| crystal | symmetry | method | calculated electronic band gap [eV] | expt. |
|---|---|---|---|---|
| SrBaF4 | No. 99 | hybrid DFT (HSE06) | 8.52 | - |
| MoTlF4 | No. 71 | DFT (r2SCAN) | 2.55 | - |
| LiMn2O4 | Imma | r2SCAN+rVV10 | 0.37 | LiMn2O4 (Fd-3m): band gap = 1.2 eV |
| VZnO3 | No. 63 | hybrid DFT (HSE06) | 3.88 | - |
| α-ZrNI | No. 59 | hybrid DFT (HSE06) | 2.19 | - |
| SnEuSr2S4 | No. 10 | DFT (r2SCAN) | 0.15 | - |
| SrLiAs | No. 62 | hybrid DFT (HSE06) | 1.72 | - |
| GeBrCl | No. 36 | rev-vdW-DF2 | 2.29 | - |